{"formula": "niobium sulfide Nb₃S₄", "sg": "P6₃/m", "case": "Sn(Nb) defect, 1-in-12 replacement", "xc": "DFT-PBEsol", "electronic density of states near the Fermi level (within about 0.4 eV) [states/eV per atom]": 0.396}
{"formula": "GdNiO3", "sg": "R-3c", "xc": "hybrid DFT (HSE06)", "remark": "doubtful", "electronic density of states near the Fermi level (within about 0.4 eV) [states/eV per atom]": 0.079}
{"formula": "magnesium antimonide Mg₁₅Sb", "sg": "P6̄m2", "xc": "hybrid DFT (HSE06)", "electronic density of states near the Fermi level (within about 0.4 eV) [states/eV per atom]": 0.342}
{"formula": "niobium molybdenum nitride NbMoN₂", "sg": "Pmma", "xc": "r2SCAN+SOC", "electronic density of states near the Fermi level (within about 0.4 eV) [states/eV per atom]": 0.416}
{"formula": "TiAu₄ intermetallic", "sg": "I4/m", "case": "Hf(Au) defect, x_Hf = 25%", "xc": "r2SCAN+SOC", "electronic density of states near the Fermi level (within about 0.4 eV) [states/eV per atom]": 0.687}
{"formula": "americium monophosphide (AmP)", "sg": "Fm3̄m", "xc": "PBEsol+SOC", "electronic density of states near the Fermi level (within about 0.4 eV) [states/eV per atom]": 1.809, "maximum site-projected spin moment [Bohr magnetons]": 5.629, "maximum absolute site-resolved orbital moment m_orb [Bohr magnetons]": 1.158}
{"formula": "YCuIn", "sg": "P-62m", "xc": "hybrid DFT (HSE06)", "electronic density of states near the Fermi level (within about 0.4 eV) [states/eV per atom]": 0.382}
{"formula": "Ba5As2", "sg": "C2/c", "case": "Sr substituting for Ba (4-fold site), 5% Sr", "xc": "optB88-vdW", "electronic density of states near the Fermi level (within about 0.4 eV) [states/eV per atom]": 0.949}
{"formula": "Ti₂NbSn intermetallic", "sg": "P4₂/mmc", "case": "Hf(Nb) defect, 1-in-8 replacement", "xc": "hybrid DFT (HSE06)", "electronic density of states near the Fermi level (within about 0.4 eV) [states/eV per atom]": 0.957}
{"formula": "IrRh6Co7", "sg": "P3m1", "xc": "PBEsol+SOC", "electronic density of states near the Fermi level (within about 0.4 eV) [states/eV per atom]": 1.288, "maximum site-projected spin moment [Bohr magnetons]": 1.826, "maximum absolute site-resolved orbital moment m_orb [Bohr magnetons]": 0.098}
{"formula": "lanthanum gold zinc arsenide LaAuZnAs₂", "sg": "P3m1", "case": "As(Zn)⁰ defect, 45-atom supercell", "xc": "DFT (LDA)", "electronic density of states near the Fermi level (within about 0.4 eV) [states/eV per atom]": 0.200}
{"formula": "palladium monotelluride (PdTe)", "sg": "R3m", "case": "Bi(Te) defect, x_Bi = 16.7%", "xc": "SCAN", "electronic density of states near the Fermi level (within about 0.4 eV) [states/eV per atom]": 0.381}
{"formula": "lanthanum bismuth telluride La₄Bi₃Te", "sg": "I4/mmm", "xc": "DFT-PBEsol", "electronic density of states near the Fermi level (within about 0.4 eV) [states/eV per atom]": 0.361}
{"formula": "La₃Zn₂Ga intermetallic", "sg": "Cmmm", "case": "V(La)⁰ defect (next to 4 Ga and 4 Zn), 24-atom supercell", "xc": "hybrid DFT (HSE06)", "electronic density of states near the Fermi level (within about 0.4 eV) [states/eV per atom]": 0.819}
{"formula": "Ge₁₅C", "sg": "P1", "case": "V(Ge)⁰ defect (site 11 of 15), 32-atom supercell", "xc": "DFT (LDA)", "electronic density of states near the Fermi level (within about 0.4 eV) [states/eV per atom]": 0.187}
{"formula": "Cu₅Sn intermetallic", "sg": "R32", "xc": "vdW-DF3-opt2", "electronic density of states near the Fermi level (within about 0.4 eV) [states/eV per atom]": 0.294}
{"formula": "Ti₈PdSi₂Sb₄", "sg": "C2", "case": "Pd(Si)⁰ defect, 30-atom supercell", "xc": "HSE12s", "electronic density of states near the Fermi level (within about 0.4 eV) [states/eV per atom]": 0.631}
{"formula": "bismuth nickel fluoride BiNiF₆", "sg": "R3̄", "case": "Mn(Ni) defect, 1-in-4 replacement", "xc": "DFT-PBEsol", "electronic density of states near the Fermi level (within about 0.4 eV) [states/eV per atom]": 0.454, "spin polarization P close to the Fermi level [%]": -6.61, "maximum site-projected spin moment [Bohr magnetons]": 2.539}
{"formula": "1T-titanium(IV) selenide", "case": "Co(Ti) defect, 1-in-9 replacement", "xc": "hybrid DFT (HSE06)", "electronic density of states near the Fermi level (within about 0.4 eV) [states/eV per atom]": 0.136}
{"formula": "Ni₉Si₂Sb", "sg": "P4/mmm", "xc": "mBEEF", "electronic density of states near the Fermi level (within about 0.4 eV) [states/eV per atom]": 0.607}
{"formula": "tungsten tetraboride (WB₄)", "sg": "P6₃/mmc", "case": "V(W)⁰ defect, 40-atom supercell", "xc": "DFT-PBEsol", "electronic density of states near the Fermi level (within about 0.4 eV) [states/eV per atom]": 0.212}
{"formula": "iridium germanide IrGe₂", "sg": "C2/m", "case": "V(Ge)⁰ defect (site 2 of 3), 36-atom supercell", "xc": "r2SCAN+SOC", "remark": "doubtful", "electronic density of states near the Fermi level (within about 0.4 eV) [states/eV per atom]": 0.366}
{"formula": "Ta₂W₃Mo₃ intermetallic", "sg": "Pmm2", "case": "W(Ta)⁰ defect (next to 4 Mo, 4 Ta and 6 W), 32-atom supercell", "xc": "HSE03", "electronic density of states near the Fermi level (within about 0.4 eV) [states/eV per atom]": 0.379}
{"formula": "barium aluminum germanide BaAlGe", "sg": "P6̄m2", "xc": "AM05", "electronic density of states near the Fermi level (within about 0.4 eV) [states/eV per atom]": 0.529}
{"formula": "Ti6CoS2", "sg": "P31m", "xc": "v2-sregTM", "electronic density of states near the Fermi level (within about 0.4 eV) [states/eV per atom]": 0.741}
{"formula": "AgCuAu₂Sn₂ intermetallic", "sg": "Cmme", "xc": "r2SCAN+SOC", "electronic density of states near the Fermi level (within about 0.4 eV) [states/eV per atom]": 0.303}
{"formula": "MnRu2Sb", "sg": "Fm-3m", "xc": "hybrid DFT (HSE06)", "electronic density of states near the Fermi level (within about 0.4 eV) [states/eV per atom]": 0.374, "spin polarization P close to the Fermi level [%]": 63.09, "maximum site-projected spin moment [Bohr magnetons]": 4.157, "lab value": "ordered moment = 4.4 μB (for Mn, neutron diffraction)"}
{"formula": "tantalum aluminum germanide Ta₄AlGe", "sg": "P4/mcc", "xc": "r2SCAN+SOC", "electronic density of states near the Fermi level (within about 0.4 eV) [states/eV per atom]": 0.537}
{"formula": "Ru₂Cu₃Al₁₀ intermetallic", "sg": "P1̄", "xc": "DFT (r2SCAN)", "electronic density of states near the Fermi level (within about 0.4 eV) [states/eV per atom]": 0.382}
{"formula": "LiIrGa2", "sg": "Fm-3m", "case": "Si substituting for Ga, 1 in 16", "xc": "DFT (LDA)", "electronic density of states near the Fermi level (within about 0.4 eV) [states/eV per atom]": 0.403}
{"formula": "Sr₃CaAl₈ intermetallic", "sg": "P3m1", "case": "Sn(Al) defect (site 1 of 4), 1-in-24 replacement", "xc": "optB86b-vdW", "electronic density of states near the Fermi level (within about 0.4 eV) [states/eV per atom]": 0.499}
{"formula": "zirconium niobium molybdenum nitride Zr₃Nb₂MoN₆", "sg": "P3m1", "xc": "r2SCAN+SOC", "electronic density of states near the Fermi level (within about 0.4 eV) [states/eV per atom]": 0.386}